PBEsol predicts that MgHfP2 (space group R-3m) has a density of states within about 0.4 eV of the Fermi level of 0.185 states/eV per atom and a highest zone-centre vibration of the computed cell of 336.3 cm⁻¹.
SCAN gives KVBrCl$_{5}$ (space group Imm2) (remark: doubtful: it includes the strain energy of another functional's geometry) an energy of formation of -1.43 eV per atom.
HSE06 gives Mo$_{2}$ZrCN$_{2}$ (space group I4/mmm) a computed band gap of 0.00 eV.
MS2 gives ZrPdAg2 (space group I4/mmm) a computed band gap of 0.00 eV.
PET-OMat-S (machine-learned potential) gives RuPtNi$_{2}$Ge$_{2}$ (space group P4mm) a shear modulus (Hill average) of 48.89 GPa, a Young's modulus (Hill average) of 135.2 GPa, an elastic constant C11 of 215.4 GPa, an elastic constant C12 of 181.8 GPa, an elastic constant C13 of 159.3 GPa and an elastic constant C33 of 302.1 GPa.
evGW@r2SCAN predicts that RbK2ReO4 (space group I-4) (under 15 GPa pressure) has a computed smallest direct gap of 5.722 eV.
r2SCAN predicts that monoclinic ZrO$_{2}$ (-1.2% uniaxial deformation along [010]) has a volume of 11.8 Å³ per atom. In experiments on unstrained ZrO2 (P21/c), the volume is 11.72 Å³/atom (diffraction).
HISS gives Cu$_{2}$Si (space group Fm$\bar{3}$m) a lowest optical phonon at the zone centre (negative if imaginary) of 155.9 cm⁻¹.
PBEsol predicts that MoWO$_{6}$ (space group Pma2) (remark: doubtful) has a hole mass (harmonic mean over directions) of 1.576 m_e.
r2SCAN predicts that BaPtZn (space group P6$_{3}$/mmc) (ε = +2% along [11$\bar{2}$0], all other strain components zero) (remark: without LO-TO splitting) has a top optical phonon of 161 cm⁻¹.
PBEsol gives EuGe2-type BaSi$_{2}$ a resistivity times mean free path, ρλ (in the basal plane) of 18.32 10⁻¹⁶ Ω m² and a resistivity times mean free path, ρλ (along c) of 24.35 10⁻¹⁶ Ω m².
PBEsol predicts that GaAlP$_{2}$ (space group P$\bar{4}$m2) (+1.5% uniaxial deformation along [100]) has a lattice constant c of 5.412 Å, a density of 3.222 g/cm³, a mean distance to the nearest neighbour of 2.363 Å, a shortest distance from Al to its first shell of neighbours of 2.364 Å, a longest distance from Al to its first shell of neighbours of 2.374 Å and a mean transverse strain of -0.374 %.